DFT results

| crystal | symmetry | case | experiment | functional | total magnetic moment per atom [Bohr magnetons per atom] |
|---|---|---|---|---|---|
| O4VW | Cmmm, No. 65 | (010) plane strained biaxially by +0.5% | - | PBE | 0.4 |
| MnNi2O12Sr7 | C2, No. 5 | - | - | r²SCAN | 0.2 |
| Co3NPb | Pm-3m, No. 221 | - | - | revPBE | 0.7 |
| CrNiO4 | Pnma, No. 62 | - | - | PBE | 0.3 |
| BiLa2O6Ti | R3, No. 146 | - | - | PBE | 0.1 |
| CoFeNi3Pt3 | Pmm2, No. 25 | - | - | PW91 | 1.0 |
| Cr2I2OS | Pmm2, No. 25 | - | - | B3LYP | 1.0 |
| CdCr2S4 thiospinel | - | - | saturation moment per atom = 0.8571 μB | r²SCAN+rVV10 | 0.9 |